rutile-type IrO2, (001) plane strained biaxially by -0.75% / vdW-DF-C09 (remark: without LO-TO splitting) / highest phonon wavenumber at q = 0 (without LO–TO splitting) 784 cm-1; vs measured: unstrained IrO2 (rutile, P42/mnm): highest zone-centre phonon 752 cm⁻¹ (Raman scattering)
tetragonal TaLaO4 in I-4m2, +1% strain applied along the [110] axis / DFT (PBEsol) / avg. transverse strain ε_T -0.416 %
trigonal BAlSb2 in P3m1 / DFT (PBEsol) / ρ 5.009 g/cm3 / mean nearest-neighbor separation 2.388 Å / a 3.976 Å / unit-cell edge length c 6.812 Å / B-site bond length averaged over the 4 nearest neighbours 2.373 Å
monoclinic AlGa3InAs5 in C2, C2 site ordering, fraction of unlike pairs = 40% / HSEsol (remark: doubtful: it includes the strain energy of another functional's geometry) / energy per atom referenced to the Imm2-ordered phase with 40% unlike pairs -2.817 meV/atom
monoclinic MoW3Te8 in Pm / DFT-LDA / theoretical VBM–CBM gap 0.00 eV
SmMnC4 in Pbam / DFT (PBE) / a 6.848 Å / lattice parameter b 9.927 Å / unit-cell edge length c 3.348 Å
tetragonal SnTiCa2O6 in P4mm / HSE06 hybrid DFT / theoretical VBM–CBM gap 3.63 eV
cubic PtSi in Fm-3m, under 12 GPa pressure / DFT-LDA / V/N 14.6 Å3/atom; vs measured: PtSi (Pnma) at ambient pressure: volume 14.79 Å³/atom (diffraction)
rock salt CaO / DFT (PBEsol) / V/N 13.5 Å3/atom; vs measured: volume 13.97 Å³/atom (293 K, diffraction)
MoSi2-type Al2Fe / DFT (PBEsol) / shear modulus (VRH average) 116.1 GPa / VRH Young's modulus 279.2 GPa / elastic stiffness coefficient c11 279.3 GPa / elastic stiffness coefficient c12 96.34 GPa / elastic stiffness coefficient c13 111.1 GPa / elastic stiffness coefficient c33 217.8 GPa
trigonal PtS2 in P-3m1, +3% [1-100] uniaxial strain, lateral dimensions fixed / PBE+D3(BJ) / lowest zone-center optical phonon frequency (negative if imaginary) 281.6 cm-1
hexagonal MoTiSe2Te2 in P-6m2, (0001) plane strained biaxially by -1.6% / PBE+D3(BJ) / a 3.354 Å / unit-cell edge length c 13.44 Å / ρ 7.064 g/cm3 / mean nearest-neighbor separation 2.643 Å / shortest Ti–neighbor distance in the first coordination shell 2.742 Å / first-shell Ti bond distance (max.) 2.742 Å